Computed values

trigonal Te was studied in DFT-PBE (remark: doubtful), where its second-order elastic constant C44 equals 33.38 GPa, its isotropic Poisson ratio (VRH) equals 0.211, its v_L (polycrystal) equals 2.739 km s⁻¹, its transverse acoustic velocity v_T in polycrystalline form equals 1.657 km s⁻¹ and its Debye temperature derived from elastic moduli equals 167.6 K. In the lab, Te (P3121) shows a C44 of 30.9 GPa (at room temperature, on a single crystal), a Poisson's ratio of 0.33 (hexagonal), a longitudinal speed of sound of 2.61 km/s, a transverse speed of sound of 1.41 km/s (polycrystal, 98% dense, ultrasonic pulse-echo) and a Debye temperature of 153 K (low-temperature value).
Within PET-MAD-S 1.6 (machine-learned potential), Al3PtLa (space group I4mm, tetragonal) is found to have a second-order elastic constant C44 of 42.57 GPa, an isotropic Poisson ratio (VRH) of 0.297, a v_L (polycrystal) of 4.391 km s⁻¹, a transverse acoustic velocity v_T in polycrystalline form of 2.360 km s⁻¹ and a Debye temperature derived from elastic moduli of 287.1 K.
fluorite-type CoSi2 (space group Fm-3m, cubic) was studied in DFT (LDA), where its second-order elastic constant C44 equals 97.68 GPa. Experimentally, it has a C44 of 84 GPa (single crystal, 298 K, ultrasonic).
Within SevenNet-0 (machine-learned potential), ordered ScIn0.5Al0.5O3 (space group R3, rhombohedral) is found to have a second-order elastic constant C44 of 77.04 GPa, an isotropic Poisson ratio (VRH) of 0.310, a v_L (polycrystal) of 7.594 km s⁻¹, a transverse acoustic velocity v_T in polycrystalline form of 3.981 km s⁻¹ and a Debye temperature derived from elastic moduli of 589.9 K.
Within SevenNet-l3i5+D3(BJ) (machine-learned potential), SbGa3O6 (space group R3, rhombohedral) is found to have a second-order elastic constant C44 of 55.59 GPa, an isotropic Poisson ratio (VRH) of 0.327, a v_L (polycrystal) of 6.061 km s⁻¹, a transverse acoustic velocity v_T in polycrystalline form of 3.071 km s⁻¹ and a Debye temperature derived from elastic moduli of 460.4 K.
Mo (space group Im-3m, cubic) was studied in DFT-PBE, where its second-order elastic constant C44 equals 102.5 GPa, its isotropic Poisson ratio (VRH) equals 0.299, its v_L (polycrystal) equals 6.424 km s⁻¹, its transverse acoustic velocity v_T in polycrystalline form equals 3.438 km s⁻¹ and its Debye temperature derived from elastic moduli equals 456.0 K. In experiments on Mo (Im-3m), the C44 is 110 GPa (single crystal, 293 K, ultrasonic), the Poisson's ratio is 0.321 (bcc, 293 K), the longitudinal speed of sound is 6475 m/s (293 K), the transverse speed of sound is 3510 m/s and the Debye temperature is 380 K (bcc, mean value).
Within DFT-PBEsol, Al2Fe (space group I4/mmm, tetragonal) (in the RuAl2 lattice) is found to have a second-order elastic constant C44 of 128.0 GPa, an isotropic Poisson ratio (VRH) of 0.187, a v_L (polycrystal) of 6.935 km s⁻¹, a transverse acoustic velocity v_T in polycrystalline form of 4.305 km s⁻¹ and a Debye temperature derived from elastic moduli of 590.8 K.
Within RPBE, fcc Ti is found to have a second-order elastic constant C44 of 58.48 GPa, an isotropic Poisson ratio (VRH) of 0.334, a v_L (polycrystal) of 5.826 km s⁻¹, a transverse acoustic velocity v_T in polycrystalline form of 2.910 km s⁻¹ and a Debye temperature derived from elastic moduli of 372.2 K. Experimentally, Ti (P63/mmc) has a Poisson's ratio of 0.34 (>99% pure) and a longitudinal speed of sound of 6070 m/s (298 K). Experimentally, Ti (hcp, P63/mmc) has a transverse speed of sound of 3.039 km/s (polycrystal, textured rolled and annealed plate). Experimentally, Ti (α, hcp, P63/mmc) has a Debye temperature of 426 K.
Within PET-OMat-S (machine-learned potential), Mo2Ti2CN3 (space group P3m1, trigonal) is found to have a second-order elastic constant C44 of 162.5 GPa, an isotropic Poisson ratio (VRH) of 0.250, a v_L (polycrystal) of 8.521 km s⁻¹, a transverse acoustic velocity v_T in polycrystalline form of 4.918 km s⁻¹ and a Debye temperature derived from elastic moduli of 753.2 K.
Within PET-MAD-S 1.6 (machine-learned potential), Ga5NP2As2 (space group R3m) is found to have a second-order elastic constant C44 of 44.91 GPa.
Within MACE-MPA-0 (machine-learned potential), Mo3W2VC6 (space group P3m1, trigonal) is found to have a second-order elastic constant C44 of 155.0 GPa, an isotropic Poisson ratio (VRH) of 0.301, a v_L (polycrystal) of 7.876 km s⁻¹, a transverse acoustic velocity v_T in polycrystalline form of 4.202 km s⁻¹ and a Debye temperature derived from elastic moduli of 646.1 K.
Sr (space group Im-3m) was studied in revPBE, where its second-order elastic constant C44 equals 12.03 GPa and its isotropic Poisson ratio (VRH) equals 0.309. In the lab, Sr (α (A1), Fm-3m) shows a Poisson's ratio of 0.28 (298 K).
Within PET-OMAD-S (machine-learned potential), Sn3P4 (space group P63/m, hexagonal) is found to have a second-order elastic constant C44 of 16.26 GPa, an isotropic Poisson ratio (VRH) of 0.328, a v_L (polycrystal) of 3.781 km s⁻¹, a transverse acoustic velocity v_T in polycrystalline form of 1.912 km s⁻¹ and a Debye temperature derived from elastic moduli of 208.8 K.
Within GFN1-xTB (tight binding), Al3PAs2 (space group P3m1, trigonal) is found to have a second-order elastic constant C44 of 26.48 GPa.
Within MACE-MPA-0 (machine-learned potential), Pd2Co5Mn (space group P3m1, trigonal) is found to have a second-order elastic constant C44 of 46.15 GPa.
Within MACE-MPA-0 (machine-learned potential), Ga2Fe3Cr3C2 (space group P-4m2, tetragonal) is found to have a second-order elastic constant C44 of 68.67 GPa.